Computed values

According to LDA+U, MnMg5S6 in C2/m, No. 12 has a largest local magnetic moment (spin contribution) of 4.520 Bohr magnetons.
At the r2SCAN+rVV10 level, RuLa2NaO6 in P21/c, No. 14 (remark: not the ground state) shows a largest local magnetic moment (spin contribution) of 1.764 Bohr magnetons. Experiment gives it an ordered moment of 1.87 μB (for Ru, at 4 K, by neutron diffraction, on a powder).
According to DFT-PBEsol, WMnSr2O6 in P21/c, No. 14 (remark: not the ground state) has a largest local magnetic moment (spin contribution) of 4.125 Bohr magnetons. When it is measured, the ordered moment is 4.54 μB (for Mn, 2.4 K, neutron powder diffraction).
According to DFT-HSE06, RuTl2Cl2Br4 in C2/m, No. 12 has a largest local magnetic moment (spin contribution) of 1.519 Bohr magnetons.
According to DFT-HSE06, the (11-20) surface plane of CrMgRbF6 in P312, No. 149 (5.2 Å film) has a largest local magnetic moment (spin contribution) of 2.477 Bohr magnetons.
According to DFT-PBEsol, Sn_{Al} (14-fold site) in Al2Fe in Fd-3m, No. 227 (1 in 16) (remark: doubtful) has a largest local magnetic moment (spin contribution) of 0.499 Bohr magnetons.
At the LDA+U level, the (110) surface plane of VGeO4 in I41md, No. 109 (4.4 Å film) shows a largest local magnetic moment (spin contribution) of 1.002 Bohr magnetons.
According to mBEEF, the (100) surface plane of ZrCuF6 in C2/m, No. 12 (8.6 Å film) has a largest local magnetic moment (spin contribution) of 0.813 Bohr magnetons.
According to LDA+U, LiFeC2O6 in R-3 (remark: not the ground state) has a largest local magnetic moment (spin contribution) of 4.245 Bohr magnetons.
According to DFT-HSE06, Sn substituting for In in MnCo2InN in P2/m (1 in 6) (remark: not the ground state) has a largest local magnetic moment (spin contribution) of 3.447 Bohr magnetons.
At the GAM level, TbHO2 in P21/m shows a largest local magnetic moment (spin contribution) of 5.722 Bohr magnetons. Experiment gives it an ordered moment of 8.02 μB (for Tb, at 4.2 K, by neutron diffraction, on a powder).
At the DFT-r2SCAN level, the (100) surface plane of CeSrI4 in C2/c, No. 15 (4.2 Å film) shows a largest local magnetic moment (spin contribution) of 1.587 Bohr magnetons.
At the OFR2 level, O_{i}^{0} in Na3Fr2Br5 in C2/m, No. 12 (30-atom cell) (remark: doubtful: differences from other cells or methods may come from unequal k-meshes, smearings or other settings) shows a largest local magnetic moment (spin contribution) of 1.237 Bohr magnetons.
According to rev-vdW-DF2, CrHfS2Te2 in P2/m, No. 10 has a largest local magnetic moment (spin contribution) of 2.602 Bohr magnetons.
At the SCAN+rVV10 level, H2CuSeO5 in P-1, No. 2 shows a largest local magnetic moment (spin contribution) of 0.734 Bohr magnetons.
At the DFT-r2SCAN level, RhNiKCl6 in P312, No. 149 shows a largest local magnetic moment (spin contribution) of 1.586 Bohr magnetons.
At the TASK level, MnY2S4 in Fd-3m, No. 227 shows a largest local magnetic moment (spin contribution) of 4.497 Bohr magnetons.
At the DFT-HSE06 level, Ni3Fe2Mn5 in P4/mmm, No. 123 shows a largest local magnetic moment (spin contribution) of 3.939 Bohr magnetons.
According to HSE03, Fe3MnSe4 in P-42m, No. 111 has a largest local magnetic moment (spin contribution) of 3.789 Bohr magnetons.
At the TASK level, MnPbNa2Br6 in R3, No. 146 shows a largest local magnetic moment (spin contribution) of 4.636 Bohr magnetons.
At the DFT-PBEsol level, BiGdO3 in Cm, No. 8 shows a largest local magnetic moment (spin contribution) of 6.838 Bohr magnetons.
At the PBEsol+SOC level, PdSmKO3 in C2/m, No. 12 shows a largest local magnetic moment (spin contribution) of 4.993 Bohr magnetons and a highest atom-resolved orbital moment m_L in absolute value of 2.006 Bohr magnetons.
At the PBEsol+SOC level, Fe2P2O7 in C2/m, No. 12 shows a largest local magnetic moment (spin contribution) of 3.608 Bohr magnetons and a highest atom-resolved orbital moment m_L in absolute value of 0.036 Bohr magnetons.
According to DFT-r2SCAN, VInBaF6 in P3m1, No. 156 has a largest local magnetic moment (spin contribution) of 1.635 Bohr magnetons.